Simulation summary

Crystal & Space group & System & Functional & Remark & Result & experimental value \\
\hline
LiCa2ReO6 & C2/m, monoclinic & neutral lithium vacancy (VLi), 40-atom supercell & HSE06 hybrid DFT & doubtful: the k-mesh, or the interpolation on it, may be too coarse & calculated width of the largest electronic gap close to E_F 2.972 eV; calculated HOMO-LUMO energy gap ΔE_HL 0.000 eV & - \\
Fe4Pd2Pt3 & Fmm2, orthorhombic & - & MACE-MPA-0 (machine-learned potential) & - & V/N 14.3 Å^3/atom & - \\
VRh3(0001) slab & P63/mmc, hexagonal & 12.8 Å thick film & DFT-LDA & doubtful: it includes the strain energy of another functional's geometry & surface energy per unit area 2.85 J/m2 & - \\
SmCoSb2 & P4/nmm, tetragonal & - & PET-OMat-S (machine-learned potential) & - & V/N 23.0 Å^3/atom & - \\
anticotunnite magnesium silicide & - & - & DFT-LDA & - & D(E) averaged from about 0.4 eV below to about 0.4 eV above E_F 0.232 states/eV per atom & - \\
YTlGeBr6 & P312 & - & PET-OMat-S (machine-learned potential) & without LO-TO splitting & highest phonon wavenumber at q = 0 (without LO–TO splitting) 190 cm⁻¹ & - \\
BaNiCu2(11-20) slab & R-3m, rhombohedral & 8.3 Å thick film & r²SCAN+rVV10 & - & D(E) averaged from about 0.2 eV below to about 0.2 eV above E_F 0.566 states/eV per atom & - \\
TmCo2B2C & I4/mmm & (100) surface, 3.5 Å film & r2SCAN meta-GGA & doubtful & work function 4.13 eV & - \\
strontium metatantalate & C2/m, monoclinic & - & DFT (PBEsol) & - & Voigt–Reuss–Hill shear modulus 50.01 GPa; modulus of elasticity (Hill average) 128.5 GPa; VRH Poisson's ratio 0.285; longitudinal acoustic velocity (polycrystalline average) 4.917 km s⁻¹; transverse wave speed c_T in a polycrystalline solid 2.697 km s⁻¹; Θ_D (elastic) 365.9 K & - \\
HfAg5 & P4/mmm, tetragonal & - & HSE06 hybrid DFT & - & V/N 18.4 Å^3/atom & - \\
rubidium iron molybdate & P-3, trigonal & - & DFT (PBEsol) & not the ground state & maximum atom-resolved spin moment 3.885 Bohr magnetons & ordered moment 3.9 μB (for Fe, 2 K, neutron diffraction) \\
Fe4PtNi(110) slab & Pmmm, orthorhombic & 8.3 Å thick film & HSE12s & - & calculated energy band gap 0.00 eV & - \\